Simulation summary

TlRhCrO6 (P312) was studied in GGA-PBEsol, where its mean atomic volume equals 12 A^3/atom.

Within Stillinger-Weber (force field), CdHg4Se5 (I-4) (-3% biaxial strain in the (001) plane) is found to have a mean atomic volume of 27 A^3/atom.

Within SevenNet-l3i5 (machine-learned potential), rhombohedral WCo3 (R-3m, no. 166) is found to have a mean atomic volume of 12 A^3/atom. When WCo3 (P63/mmc) is measured, the volume is 11.69 Å³/atom (diffraction).

Within r²SCAN, Ge3SiC2 (Cm) is found to have a mean atomic volume of 15 A^3/atom.

Hf3Ru4Zn (R-3m) (+2% biaxial strain in the (0001) plane) was studied in GGA-PBEsol, where its mean atomic volume equals 16 A^3/atom.

cubic NdGaO3 (Pm-3m, no. 221) was studied in r²SCAN, where its mean atomic volume equals 11 A^3/atom. In experiments on NdGaO3 (Pnma), the volume is 11.44 Å³/atom (diffraction).

rhombohedral MgHg3S4 (R3m, no. 160) (+4.5% biaxial strain in the (11-20) plane) was studied in DFT-LDA, where its mean atomic volume equals 25 A^3/atom.

Within vdW-DF3-opt2, tetragonal CClN (I4mm, no. 107) (at 1.5 GPa) is found to have a mean atomic volume of 20 A^3/atom. In the lab, CClN (Pmmn) at ambient pressure shows a volume of 21.63 Å³/atom (diffraction).

Within r2SCAN+D4, C18H12Br4 (P-1) (at 4 GPa) is found to have a mean atomic volume of 10 A^3/atom.

B2 NiTi (at 16 GPa) was studied in MEAM (force field), where its mean atomic volume equals 12 A^3/atom. Experiment gives NiTi (P21/m) at ambient pressure a volume of 13.68 Å³/atom (diffraction).

Within GGA-PBEsol, Eu2Zn7Al (P-4m2) (-1% uniaxial strain along [110]) is found to have a mean atomic volume of 18 A^3/atom.

Within PET-OMat-S (machine-learned potential), rhombohedral RuCo3Cu (R3m, no. 160) is found to have a mean atomic volume of 12 A^3/atom.

Within MACE-MPA-0 (machine-learned potential), monoclinic Ca2CPNIBr (Pm, no. 6) is found to have a mean atomic volume of 27 A^3/atom.

orthorhombic MgCdO2 (Pmmn, no. 59) was studied in BEEF-vdW, where its mean atomic volume equals 12 A^3/atom.

Within rev-vdW-DF2, monoclinic I2Br (C2, no. 5) (-0.5% uniaxial strain along [100]) is found to have a mean atomic volume of 39 A^3/atom.

trigonal Pt2ZnSi2 (P-3m1, no. 164) (at 8 GPa) was studied in vdW-DF3-opt2, where its mean atomic volume equals 15 A^3/atom.